Compound; Space group; Case; Functional; Result; lab value
Sn4Se3STe4; -; two-dimensional (2D) nanosheet; DFT (PBE); heat of formation -0.2 eV atom⁻¹; -
tetragonal Si2CGe; #122; (110) surface plane, 3.5 Å film; rev-vdW-DF2; calculated energy gap 0.7 eV; -
trigonal InGa2P3; #156; neutral interstitial H atom, 24-atom cell, from the pure elements; r2SCAN meta-GGA; E_form 2.1 eV; -
tetragonal YVAl6; #107; (100) surface plane, 8.0 Å film; DFT (PBEsol); electron work function 4.2 eV; -
rhombohedral ZrTiPt2Sn2; #160; neutral Sn vacancy (4-fold site), 24-atom cell; r2SCAN meta-GGA; "mean radial shift ⟨Δr⟩ of the defect's first neighbours (negative if inward) 0.018 Å; largest atomic shift in the host crystal 0.069 Å"; -
MgSnO3; R32; -; r2SCAN+D3(BJ); effective mass of electrons 0.29 m₀; -
orthorhombic PbSnO2; #74; two-dimensional (2D) nanosheet, 2 layers; rev-vdW-DF2; ionisation energy 4.5 eV; -
ZrSe2; Pca21; (100) surface, 13.3 Å film; HSE06@PBE; ionisation energy 4.4 eV; ZrSe2 (P-3m1): ionisation energy = 6.12 eV (single crystal, (001) face, photoemission)
rhombohedral ScGaN2; #166; Pb atom occupying a Ga lattice site, 1 in 7; DFT (PBE); "total spin moment per cell 1 Bohr magnetons; maximum local spin moment 0.251 Bohr magnetons"; -
monoclinic HfSn2S5Se; #8; -; rev-vdW-DF2; heat of formation -0.8 eV atom⁻¹; -
tetragonal Zr3NbN4; #139; O atom occupying a N lattice site (site 3 of 4), 12.5% O; DFT-LDA; DOS near EF (about ±0.4 eV) 0.401 states/eV per atom; -
tetragonal WMoC; #119; (100) surface plane, 4.3 Å film; PET-MAD-S 1.6 (machine-learned potential); E_surf 2.3 J m⁻²; -